Calculated properties

| crystal | symmetry | method | volume [Å³/atom] | lab value |
|---|---|---|---|---|
| As2S3 | P-1, triclinic | MACE-MPA-0+D3(BJ) (machine-learned potential) | 24.1 | volume = 24.42 Å³/atom (diffraction) |
| MgGa2SiAs4 | Fmm2 | DFT (PBEsol) | 23.1 | - |